Simulation summary

crystal  symmetry  case  method  remark  result  measured
Hf<sub>2</sub>InTe<sub>4</sub>  P2/m  neutral vacant Te site (Va<sub>Te</sub>) (5-fold site), 28-atom simulation cell, with respect to the elemental phases  BEEF-vdW  doubtful: it includes the strain energy of another functional's geometry  formation energy 2.08 eV  -
La6RhCo  R-3  Ru substituting for Rh, 1 in 4  BLYP  -  electronic DOS in a window of about ±0.4 eV centered on the Fermi energy 1.239 states/eV per atom  -
Pb3S2Se  Immm  -  GGA-PBEsol  -  lowest zone-center optical phonon frequency (negative if imaginary) 35.57 cm⁻¹  -
Zr3PdHg4  I4/mmm  -  MACE-MPA-0 (machine-learned potential)  -  θ<sub>D</sub>^el 183.0 K  -
TiS  P63/mmc  V substituting for Ti, 1 in 18  DFT-LDA  doubtful: it includes the strain energy of another functional's geometry  substitution energy 1.15 eV  -
Hf<sub>2</sub>CoNi<sub>3</sub>Si<sub>4</sub>  P-4m2  Bi at the Si position (Bi<sub>Si</sub>) (next to 2 Co, 2 Ni and 1 Si), 6.25% Bi substitution  r²SCAN  doubtful  net μ<sub>spin</sub> per cell 4.099 μB  -
(101)-oriented VMo<sub>4</sub>Ir<sub>5</sub> surface  P4/mmm  10.8 Å thick film  r²SCAN  -  specific surface energy 3.15 J/m2  -
CaNi4Sn2  I4/mcm  -  r²SCAN+rVV10+SOC  -  theoretical electronic band gap 0.00 eV  -
(100)-oriented TiVC surface  I-4m2  4.1 Å thick film  r²SCAN+rVV10  -  conduction band minimum below the vacuum level 3.69 eV  -
VWGe4  C2/m  (110) surface, 12.2 Å film  r²SCAN  -  E<sub>vac</sub> − E<sub>F</sub> 4.93 eV  -
B20 ruthenium monosilicide  -  Cu at the Si position (Cu<sub>Si</sub>), site fraction 1/16  HSE  -  theoretical largest E<sub>g</sub> near the Fermi energy 0.355 eV; theoretical HOMO-LUMO gap 0.000 eV  undoped RuSi (P213): band gap 0.31 eV (activated resistivity)
arsenic(III) telluride (As<sub>2</sub>Te<sub>3</sub>)  P-1  -  PBE0  -  theoretical largest E<sub>g</sub> near the Fermi energy 0.943 eV; theoretical HOMO-LUMO gap 0.943 eV  As2Te3 (amorphous): optical gap 0.83 eV (300 K, liquid quenched)
BaCuBiAs  P4/nmm  neutral vacant Ba site (Va<sub>Ba</sub>), 32-atom simulation cell, with respect to the elemental phases  GGA-PBEsol  -  formation energy 3.85 eV  -
LiCNS  Pnma  neutral C-on-S antisite, 32-atom cell  B1WC  doubtful  theoretical largest E<sub>g</sub> near the Fermi energy 2.363 eV  -
LiScHf<sub>2</sub>O<sub>6</sub>  R3  -  r²SCAN  -  a-axis lattice constant 5.337 Å; unit-cell edge length c 14.32 Å  -
Ru<sub>2</sub>Rh<sub>2</sub>NiAl<sub>5</sub>  -  (110) thin film, thickness: approx. 8 Å  HSE  -  electronic DOS in a window of about ±0.2 eV centered on the Fermi energy 0.292 states/eV per atom  -
SiO2  I-42d  Sb substituting for Si, 1 in 16  HSE  -  theoretical largest E<sub>g</sub> near the Fermi energy 3.322 eV; theoretical HOMO-LUMO gap 1.659 eV; net μ<sub>spin</sub> per cell 1 μB; largest on-site spin moment 0.162 μB  undoped SiO2 (amorphous, fused silica): band gap 9.0 eV (298 K)
ordered Ba<sub>0.25</sub>Sr<sub>0.75</sub>O<sub>2</sub>  Immm  -  PBEsol+D3  doubtful: it includes the strain energy of another functional's geometry  heat of formation -2.13 eV atom⁻¹  -
La2Rh4AlGe3  P-4m2  -  optB86b-vdW  -  electronic DOS in a window of about ±0.4 eV centered on the Fermi energy 0.649 states/eV per atom  -
Na2AgAuPb2Se4  P-1  -  GGA-PBEsol  -  mean atomic volume 26.6 Å³/atom  -
HfPd<sub>4</sub>Au<sub>4</sub>  I4/mmm  -  r²SCAN  -  heat of formation -0.47 eV atom⁻¹  -
Y<sub>3</sub>Zn<sub>2</sub>Al<sub>3</sub>  Cmcm  neutral Al-on-Zn antisite defect (Al<sub>Zn</sub>), 48-atom supercell  GGA-PBEsol  -  electronic DOS in a window of about ±0.4 eV centered on the Fermi energy 0.699 states/eV per atom  -
AuInTe2  Pbcn  neutral Li interstitial, 32-atom cell, from the pure elements  N12  doubtful: it includes the strain energy of another functional's geometry  formation energy -0.41 eV  -
Zr<sub>6</sub>CN<sub>2</sub>  P-31m  neutral vacant Zr site (Va<sub>Zr</sub>), 27-atom simulation cell, with respect to the elemental phases  r²SCAN  -  formation energy 3.89 eV  -